DFT results

LuMg2Rh5Bi2 in R-3m | r2SCAN | mean atomic volume: 17 Å³/atom
Bi4O7 in #2 | r2SCAN | density: 9.15 g cm⁻³ | formation energy with respect to competing phases: -13 meV atom⁻¹ | E_coh: 3.83 eV/atom
CoWF6 in #148, transition: Curie | r²SCAN+U fit to orders | TC^MFA (total-energy mapping): 114 K
Li2O in Fm-3m | DD-r²SCANH | calculated electronic band gap: 8.8 eV [experimental value: band gap = 8.0 eV]
Li2MnF4 in #1 | r2SCAN (remark: the magnetic order is undecided) | magnetic moment per atom: 0.4 μB/atom
RbBiO3 in #65 | HSE06 | calculated electronic band gap: 0.0 eV
La2AuRuO6 in Pnnm | r2SCAN | maximum spin polarization of the current over all directions: 0.0 % | maximum altermagnetic splitting ΔE_max: 0.00 eV | average altermagnetic spin splitting: 0.000 eV | energy by which the lowest altermagnetic ordering is favored over its best non-AM competitor: -8.1 meV per magnetic atom
LiSrAlP2 in #14 | PBE | mean atomic volume: 21 Å³/atom